{"compound": "C6H8N10O10", "space_group": "P-1", "system": "+0.5% (001) biaxial strain", "method": "rVV10", "volume [A^3/atom]": 10.0, "experiment": "unstrained C6H8N10O10 (P-1): volume 10.11 Å³/atom (173 K, diffraction)"}
{"compound": "CePtSi", "space_group": "I41md", "system": "external pressure of 3 GPa", "method": "PBEsol", "volume [A^3/atom]": 19.7}
{"compound": "AsS", "space_group": "C2/c", "system": "at 1.5 GPa", "method": "CHGNet 0.3.0+D3(BJ) (machine-learned potential)", "remark": "doubtful: it relaxed to a cell whose proportions differ from the given one's by over 8%", "volume [A^3/atom]": 20.4, "experiment": "AsS (C2/c) at ambient pressure: volume 25.36 Å³/atom (diffraction)"}
{"compound": "PbZn2O3", "space_group": "Immm", "method": "HSE06", "volume [A^3/atom]": 12.6}
{"compound": "Zr3Sn", "space_group": "I-4", "method": "PBEsol", "volume [A^3/atom]": 22.7, "experiment": "Zr3Sn (Pm-3n): volume 22.31 Å³/atom (diffraction)"}
{"compound": "Mo2RhPt", "space_group": "Cmmm", "method": "r2SCAN", "volume [A^3/atom]": 14.9}
{"compound": "Ti2Co3Zn", "space_group": "R-3m", "method": "r2SCAN", "volume [A^3/atom]": 12.5}
{"compound": "Sc5AsBi4", "space_group": "Immm", "method": "PET-OMat-S (machine-learned potential)", "volume [A^3/atom]": 26.1}
{"compound": "La2NiVO6", "space_group": "R-3", "system": "external pressure of 3 GPa", "method": "r2SCAN", "volume [A^3/atom]": 11.6}
{"compound": "CaCu2S2", "space_group": "P-3m1", "method": "r2SCAN", "volume [A^3/atom]": 17.1}
{"compound": "MoTlOF2", "space_group": "Imma", "system": "C2/m-ordered", "method": "PBEsol", "volume [A^3/atom]": 14.3}
{"compound": "Hf2OCl5", "space_group": "I4/mmm", "system": "-2% (001) biaxial strain", "method": "PET-OMat-S (machine-learned potential)", "volume [A^3/atom]": 26.8}
{"compound": "MgCdIn4Se8", "space_group": "R3m", "method": "PBEsol", "volume [A^3/atom]": 26.0}
{"compound": "Zr3S2Se2Te2", "space_group": "P-3m1", "method": "r²SCAN+D3(BJ)", "volume [A^3/atom]": 26.3}
{"compound": "BaMgIn3", "space_group": "I-4m2", "method": "r2SCAN", "volume [A^3/atom]": 29.4}
{"compound": "C6H16Cu2N2O12", "space_group": "P-1", "system": "external pressure of 0.5 GPa", "method": "HSE06+D3(BJ)", "volume [A^3/atom]": 9.0, "experiment": "C6H16Cu2N2O12 (P-1) at ambient pressure: volume 9.22 Å³/atom (293 K, diffraction)"}
{"compound": "Zn3S2Se", "space_group": "P63mc", "system": "external pressure of 8 GPa", "method": "SevenNet-l3i5 (machine-learned potential)", "volume [A^3/atom]": 19.4}
{"compound": "HfZrMo4O16", "space_group": "C2", "system": "external pressure of 20 GPa", "method": "SevenNet-0 (machine-learned potential)", "volume [A^3/atom]": 11.5}
{"compound": "Hf2AuAl", "space_group": "I4/mmm", "method": "r2SCAN", "volume [A^3/atom]": 18.6}
{"compound": "ZrNiGe", "space_group": "Pnma", "system": "+2% [010] uniaxial strain", "method": "PBEsol", "volume [A^3/atom]": 15.3}
{"compound": "Lu2TaNbO8", "space_group": "P2", "method": "SevenNet-l3i5 (machine-learned potential)", "volume [A^3/atom]": 12.1}
{"compound": "Au3In4", "space_group": "C2/m", "method": "SevenNet-0 (machine-learned potential)", "volume [A^3/atom]": 24.2}
{"compound": "chalcopyrite silver aluminium selenide", "system": "+1% (001) biaxial strain", "method": "r2SCAN", "volume [A^3/atom]": 24.7, "experiment": "unstrained AgAlSe2 (I-42d): volume 23.83 Å³/atom (diffraction)"}
{"compound": "C7H5NO5", "space_group": "P-1", "system": "-1.6% (100) biaxial strain", "method": "r²SCAN+rVV10", "volume [A^3/atom]": 9.3, "experiment": "unstrained C7H5NO5 (P-1): volume 9.91 Å³/atom (120 K, diffraction)"}